Computed values

In the lab, unstrained TiSe (P63/mmc) shows a volume of 17.06 Å³/atom (diffraction).
Q: What does r²SCAN+rVV10 give for NiAs-type TiSe [P63/mmc] (+2% biaxial strain in the (11-20) plane)?
A: The mean atomic volume is 17 Å³ per atom.

Task: estimate the LDA result for Rb₂TeBr₄ [I4/mmm].
Answer: bulk elastic modulus 14 GPa

Task: estimate the PET-MAD-S 1.6 (machine-learned potential) result for B5N3As2 [Imm2].
Answer: G_H 171.1 GPa, E_Hill 401.7 GPa, ν (Hill average) 0.173, aggregate compressional wave velocity V_P 9.547 km s⁻¹, aggregate shear-wave velocity V_S 6.000 km s⁻¹ and Debye temperature from elastic wave velocities 960.3 K

Q: What does HSE06 give for NiLaGe [I4₁md] (remark: doubtful: it includes the strain energy of another functional's geometry)?
A: The E_form is -0.8 eV per atom.

Task: estimate the HSE06 result for GaY2BP4 [Pm] (on the lattice of GaIn2BP4).
Answer: calculated electronic band gap 0.6 eV

Q: What does LDA give for Ga₂InNi₃Fe₃Nb₃ [Imm2]?
A: The total magnetic moment per atom is 0.3 Bohr magnetons per atom.

Q: What does PBEsol give for Ga₃ZnN₄ [P4̄3m]?
A: The E_form is -0.3 eV per atom.

Task: estimate the PET-OMat-S (machine-learned potential) result for AlYSc₄N₆ [Amm2] (remark: without LO-TO splitting).
Answer: highest optical phonon frequency at Γ 641 cm^-1